Ag1 Cu1 Ni2 in #38 / DFT (PBE) (remark: doubtful: it includes the strain energy of another functional's geometry) / formation energy: 0.2 eV/atom
Ga in Cmce, +1% biaxial strain in the (100) plane / DFT (PBEsol) / lattice constant c: 4.521 Å [experiment: Ga (Cmce): a = 4.521, b = 7.662, c = 4.527 Å (293 K, on the paper's own axes)]
Cd1 Te2 Zn1 in #115 / PBE+D4+SOC / electron effective mass: 0.06 m_e
Co6 Ge3 Si3 Ti1 in #156 / DFT (PBE) / density of states within about 0.4 eV of the Fermi level: 0.747 states/eV per atom / spin polarisation near the Fermi level: -0.95 % / largest spin moment on one atom: 0.155 μB
C1 P2 Sr2 Y2 in #187, +1.5% uniaxial strain along [1-100] / DFT (PBEsol) / volume: 26 Å³/atom
Mn1 O1 in #131 / PBE+U (remark: not the ground state) / calculated band gap: 0.0 eV [experiment: Mn1 O1 (Fm-3m): band gap 4.1 eV (powder, O K-edge x-ray emission and absorption)]
tetragonal Mo2N, +3% biaxial strain in the (001) plane / DFT (PBEsol) / density of states within about 0.2 eV of the Fermi level: 0.658 states/eV per atom / energy relative to the unstrained cell: 31.33 meV/atom / mean in-plane stress, positive in tension: 14.04 GPa
InGaN2 in P-4m2 / DFT (PBEsol) / volume: 13 Å³/atom